{"formula": "zinc blende OZn", "xc": "r2SCAN", "volume per atom [Å³ per atom]": 11.9, "experiment": "OZn (P63mc): volume 11.90 Å³/atom (293 K, diffraction)"}
{"formula": "Li2O", "sg": "Fm-3m", "case": "external pressure of 2 GPa", "xc": "RPBE", "volume per atom [Å³ per atom]": 8.6, "experiment": "Li2O (Fm-3m) at ambient pressure: volume 8.22 Å³/atom (diffraction)"}
{"formula": "ScGaAl2N4", "sg": "P-42m", "case": "+3.6% biaxial strain in the (001) plane", "xc": "MACE-MPA-0 (machine-learned potential)", "volume per atom [Å³ per atom]": 12.2}
{"formula": "cubic BAs", "sg": "F-43m", "xc": "r2SCAN", "volume per atom [Å³ per atom]": 13.7, "experiment": "volume 13.63 Å³/atom (diffraction)"}
{"formula": "Sb2SrZn2", "sg": "P-3m1", "xc": "PBEsol", "volume per atom [Å³ per atom]": 26.4, "experiment": "volume 27.06 Å³/atom (diffraction)"}
{"formula": "shandite-type Ni3Sn2S2", "sg": "R-3m", "xc": "r2SCAN", "volume per atom [Å³ per atom]": 16.3, "experiment": "volume 16.25 Å³/atom (diffraction)"}
{"formula": "β-AgI", "sg": "P63mc", "xc": "PBEsol", "volume per atom [Å³ per atom]": 33.5, "experiment": "volume 34.03 Å³/atom (diffraction)"}
{"formula": "InAuAgSb", "sg": "P3m1", "xc": "PW91", "volume per atom [Å³ per atom]": 23.7}
{"formula": "AsCHfZr", "sg": "P3m1", "xc": "RPBE", "volume per atom [Å³ per atom]": 16.7}
{"formula": "PTi", "sg": "P6_3/mmc", "xc": "r2SCAN+SOC", "volume per atom [Å³ per atom]": 15.5}
{"formula": "CNZr2", "sg": "R3m", "xc": "PBEsol", "remark": "doubtful", "volume per atom [Å³ per atom]": 15.4}
{"formula": "4H-Ag", "sg": "P6_3/mmc", "case": "(0001) in-plane biaxial strain of -1.5%", "xc": "EAM (force field)", "volume per atom [Å³ per atom]": 16.9, "experiment": "unstrained Ag (P63/mmc): volume 18.04 Å³/atom (diffraction)"}